With HSE06, we obtain for CuAu-ordered Ga$_{0.5}$Al$_{0.5}$As in P$\bar{4}$m2, no. 115 (pressurized to 2 GPa) a volume per atom of 22 Å³ per atom.

Calculations on SnTi$_2$N in R3m, no. 160 with PBEsol (remark: doubtful) yield a ρλ figure of merit for c-axis transport of 29.87 10⁻¹⁶ Ω m².

Calculations on ordered SbTeI$_{0.75}$Cl$_{0.25}$ in Cm, no. 8 with rVV10 (remark: without LO-TO splitting) yield a maximum zone-center phonon frequency (no LO-TO splitting) of 180 cm⁻¹.

Calculations on CsScTe2 in R-3m with PET-MAD-S 1.6 (machine-learned potential) (remark: without LO-TO splitting) yield a maximum zone-center phonon frequency (no LO-TO splitting) of 241 cm⁻¹.

With LDA, we obtain for NiPt$_2$Ta in I$\bar{4}$m2, no. 119 an E$_{form}$ of -0.6 eV/atom.

With LDA, we obtain for titanium nitride bromide in R$\bar{3}$m, no. 166 (with the lattice vectors of ZrNBr) a lowest optical phonon frequency at Γ (imaginary shown as negative) of 84.32 cm⁻¹.

Calculations on ScVO4 in P2/c with PBEsol yield a static dielectric constant ε$_0$ of 38.

With HSE06, we obtain for Mg$_2$CaPAs in Cm, no. 8 a computed E$_{gap}$ of 2.0 eV.

With SG4, we obtain for Zn$_2$Hg$_5$Te$_7$ in I$\bar{4}$m2, no. 119 a volume per atom of 33 Å³ per atom.

With r²SCAN+rVV10, we obtain for TiRuIrAl in F-43m an average electron effective mass of 0.43 m_e.

With r2SCAN, we obtain for Ba3Mg2 in P-3m1 an e-ph resistivity at 300 K (I ∥ ab) of 111.6 μΩ cm, a phonon-induced electrical resistivity in the c direction at 300 K of 111.2 μΩ cm, an electron-phonon coupling strength λ of 0.637 and a mean free path of electrons at 300 K of 2.794 nm.

With HSE06, we obtain for ordered Cd$_{0.4}$Hg$_{0.4}$Zn$_{0.2}$S in R3m, no. 160 a computed min. direct gap of 1.215 eV.

With PBEsol, we obtain for ordered Mg$_{0.5}$Zn$_{0.25}$Hg$_{0.25}$S in P$\bar{4}$2m, no. 111 a computed min. direct gap of 1.643 eV.

With PET-OMAD-S+D3(BJ) (machine-learned potential), we obtain for Au2ZnSiS4 in Pmn21 a volume per atom of 19 Å³ per atom.

With evGW0@r²SCAN, we obtain for tetradymite-type Sb$_2$SeTe$_2$ in R$\bar{3}$m, no. 166 a computed E$_{gap}$ of 0.3 eV. When it is measured, the band gap is 0.34 eV (296 K, optical transmission).

With optB88-vdW, we obtain for In4AlSb5 in R3m (remark: doubtful: it includes the strain energy of another functional's geometry) an E$_{form}$ of -0.1 eV/atom.